Calculated properties

Ca2MnSe3 (Cmcm), in the ferromagnetic phase by r2SCAN meta-GGA -> electron effective mass m* 0.66 m_e
half-Heusler UPtSn by r2SCAN meta-GGA (remark: doubtful) -> polycrystalline longitudinal sound velocity 3.727 km/s, transverse sound velocity vt of the polycrystalline aggregate 1.791 km/s, elastic-constant Debye temperature TD 205.9 K [expt.: Debye temperature 185 K (MgAgAs type)]
SiS (Imma) by GW (G0W0@HSE06) -> calculated lowest direct bandgap 1.580 eV
Fe2VCSn (P4/mmm) by DFT (PBEsol) (remark: not the ground state) -> V/N 12 Å^3/atom
Mg2AgAlTe4 (I-42m), biaxial ε∥ = -1.5%, (100) plane by evGW@r2SCAN -> calculated lowest direct bandgap 3.313 eV
CuGa2AsS2 (I-4m2) by DFT (PBEsol) -> V/N 20 Å^3/atom
MgHfRh4Zn2 (P4/mmm) by PET-MAD-S 1.6 (machine-learned potential) -> V/N 14 Å^3/atom
orthorhombic FeS2 by MACE-MPA-0 (machine-learned potential) -> V/N 13 Å^3/atom [expt.: volume 13.61 Å³/atom (diffraction)]
CsNaOsO4 (I-4) by DFT (PBEsol) -> elastic constant C44 3.49 GPa, Poisson's ratio (Hill) 0.352, polycrystalline longitudinal sound velocity 2.362 km/s, transverse sound velocity vt of the polycrystalline aggregate 1.128 km/s, elastic-constant Debye temperature TD 132.8 K
Cd2SnSe3S (Cm) by HSE06 hybrid DFT -> E_form -0.6 eV/atom
RePt3 (P63/mmc) by DFT (PBEsol) -> bulk modulus B0 317 GPa
BaMg2LaCo (P4/mmm) by DFT-LDA -> DOS near EF (about ±0.2 eV) 0.772 states/eV per atom